Simulation summary

Crystal; Symmetry; Case; experiment; Functional; Remark; Result
CrB-type CaSi; -; [100] axis strained uniaxially by -1%; CaSi (Cmcm): highest zone-centre phonon = 355.9 cm⁻¹ (film, micro-Raman at room temperature); HSE06; without LO-TO splitting; ω_max(Γ) 388 1/cm
Pd3YMg2; P4/mmm; -; -; PBEsol; -; ΔHf -0.73 eV atom⁻¹
WPd3; I4/mmm; +2% uniaxial strain along [110], other dimensions held; -; r2SCAN; -; "nearest-neighbor distance averaged over all atoms 2.721 Å; smallest first-neighbour distance of palladium 2.721 Å; longest Pd–neighbour distance in the first coordination sphere 2.785 Å"
Zr3CN2; Immm; -; -; r2SCAN; -; "density of electronic states g(E) within roughly 0.2 eV on either side of the Fermi level 0.276 states/eV per atom; isotropically averaged Drude plasma energy 6.811 eV; bulk resistivity × MFP, directional mean 9.696 10⁻¹⁶ Ω m²"